Calculated properties

Compound  Symmetry  Case  Method  Average volume per atom [Å^3/atom]  expt.
Zr2Ta3NbN2  P4mm  -1.6% biaxial strain in the (001) plane  r2SCAN meta-GGA  15.1  -
Sn4C2AsSe  P-6m2  -  GAM  20.2  -
Pd2Ni2GeTa  P4mm  -  BEEF-vdW  15.0  -
V2FeCo3 intermetallic  C2  (001)-plane biaxial strain: +3%  DFT (PBEsol)  11.4  -
beta-TaNO  -  -  r2SCAN+SOC  10.7  volume = 10.66 Å³/atom (diffraction)
Ni5Ag3 intermetallic  Fmmm  [100] axis strained uniaxially by -1.2%  EAM (force field)  13.7  -
MgY2GaO (magnesium yttrium gallium oxide)  P4/mmm  -  DFT (PBEsol)  18.6  -
Cu3Au-type ScIr3  -  at p = 2 GPa  BEEF-vdW  15.3  -
Ca5S4Se  C2/m  -  HSE06 hybrid DFT  23.8  -
PtTi7 intermetallic  Fm-3m  -  PET-OMAD-S (machine-learned potential)  16.1  -
Au3Sb (gold antimonide)  Pm-3m  -  DFT (PBEsol)  18.8  -
Y2CoPt3Si4 (yttrium cobalt platinum silicide)  P-4m2  -  SevenNet-0 (machine-learned potential)  16.8  -
Ti4Co3IrAs4 (titanium cobalt iridium arsenide)  P-43m  -  PET-OMat-S (machine-learned potential)  15.4  -
TlAsP2S6  P21  -  DFT (PBEsol)  23.4  -
ScZr2Rh4Zn intermetallic  R-3m  -  PET-MAD-S 1.6 (machine-learned potential)  16.2  -
FeTi2Te4  C2/m  -  PET-OMat-S (machine-learned potential)  23.5  -